Simulation summary

orthorhombic CrCoS2Br2 (No. 25), nanosheet, 1 layer; rev-vdW-DF2 (remark: doubtful); density of states within about 0.2 eV of the Fermi level: 0.214 states/eV per atom; spin polarisation near the Fermi level: 38.57 %
monoclinic Si4Sn3Ge (No. 6); DFT-PBE; energy of formation: 0.15 eV per atom
WSSe (P-3m1); rev-vdW-DF2; hole mass (harmonic mean over directions): 0.821 m_e
monoclinic molybdenum sulfide selenide (No. 6); DFT-PBEsol; theoretical band gap: 0.66 eV [observed: MoSeS (P3m1): optical gap 1.68 eV (film, 1 layer, photoluminescence)]
trigonal ScLaTe3 (No. 156), nanosheet, 1 layer; PBE+D3(BJ); cleavage energy: 0.35 J/m²
aluminum antimonide(110), 13.2 Å film; HSE06@PBE; theoretical smallest direct gap: 1.867 eV [observed: AlSb (F-43m): smallest direct gap 2.22 eV (single crystal, 300 K, p-type, electroreflectance)]
monoclinic SnGaInCd3O8 (No. 8); HSE06@PBE; theoretical band gap: 1.95 eV
LuScSbBi (R3m), (11-20) surface, 4.3 Å film; DFT-PBE; ionization potential: 4.39 eV
orthorhombic Zn3HgS2Se2 (No. 25), tellurium-on-sulfur substitution (next to 4 Zn), 1 in 8; WC; theoretical widest gap near the Fermi level: 0.542 eV; theoretical gap between filled and empty levels: 0.542 eV
SnGeS3Se (C2/m), Cl substituting for S (next to 1 Ge and 2 Sn), 1 in 12; DFT-r2SCAN; substitution energy: -0.86 eV
trigonal Al5GaAs6 (No. 156), neutral gallium-on-arsenic antisite (site 1 of 6), 48-atom cell; DFT-PBE; mean outward shift of the defect site's first shell of neighbours: 0.064 Å; largest shift of a host atom: 0.107 Å
rock-salt ZnO (Fm-3m), (001) surface, 13.0 Å film; DFT-PBE; surface energy: 0.59 J/m²
hexagonal WTaN2(11-20) (No. 187), 7.3 Å film; DFT (LDA); density of states within about 0.2 eV of the Fermi level: 0.464 states/eV per atom
L12 FeNi3(111) (No. 221), 6.0 Å film; WC; net moment: 1.21 μB per atom
Nb2CSb MAX phase(11-20) (No. 194), 8.3 Å film; DFT-r2SCAN; work function: 4.17 eV
trigonal InScN2 (No. 156), neutral nitrogen vacancy defect (site 4 of 6), 36-atom cell, from the pure elements; DFT-r2SCAN; defect formation energy: 4.65 eV
trigonal Zn2SeTe(11-20) (No. 156), 4.1 Å film; MACE-MPA-0 (machine-learned potential); surface energy: 0.16 J/m²
trigonal Mg2SSe (No. 156); DFT-PBE; energy of formation: -1.33 eV per atom
tetragonal GaAlP2 (No. 115), iron-on-aluminum substitution, 25% Fe; DFT-PBE; theoretical gap between filled and empty levels: 0.000 eV
trigonal InAuTe2(11-20) (No. 156), 9.3 Å film; DFT-PBE; mean distance to the nearest neighbour: 2.750 Å; distance between the film's outermost nuclei: 8.007 Å; shortest distance between two atoms: 2.647 Å
CaMgGe4O10 (P1); MACE-MPA-0 (machine-learned potential); elastic Debye temperature: 569.2 K
NaMo3S3 (P63/m), (0001) surface, 4.4 Å film; DFT-PBE; surface energy: 0.95 J/m²
monoclinic GeSi4 (No. 8), neutral silicon vacancy defect (site 7 of 8), 30-atom cell, Si-rich; MS2 (remark: doubtful: it includes the strain energy of another functional's geometry); defect formation energy: 4.59 eV
NiNbO4 (P2/c), (001) surface, 9.9 Å film; DFT-HSE06; largest spin moment on one atom: 0.918 μB
1T-TaS2 (P-3m1), sheet, 1 layer; DFT-PBEsol; work function: 5.10 eV [observed: TaS2 (P-3m1): work function 5.2 eV]
Li4NH (I41/a), (001) surface, 12.3 Å film; DFT (LDA); electron affinity: 1.61 eV
Cs2GaBSe6 (P21); DFT-PBE; mean electron mass: 0.85 electron masses
beta-zirconium monosilicide; DFT-PBE (remark: doubtful: it includes the strain energy of another functional's geometry); energy of formation: -0.94 eV per atom [observed: ZrSi (FeB type, Pnma): formation enthalpy -37 kcal/mol, or -0.802 eV/atom (298 K)]
monoclinic AlIn2Cu3O6 (No. 12); r2SCAN+rVV10 (remark: doubtful: it includes the strain energy of another functional's geometry); energy of formation: -1.63 eV per atom
monoclinic zinc zirconate (No. 12); DFT-PBEsol; volume: 13.3 Å³ per atom
orthorhombic tin monoxide (No. 31), nanosheet, 3 layers; PBE+D3(BJ); theoretical band gap: 1.66 eV [observed: SnO (P4/nmm): optical gap 4.2 eV (nanostructure, 1 layer, electron energy-loss onset)]
Zn3GaBN4 (Cc); HSE06@PBE; theoretical band gap: 1.86 eV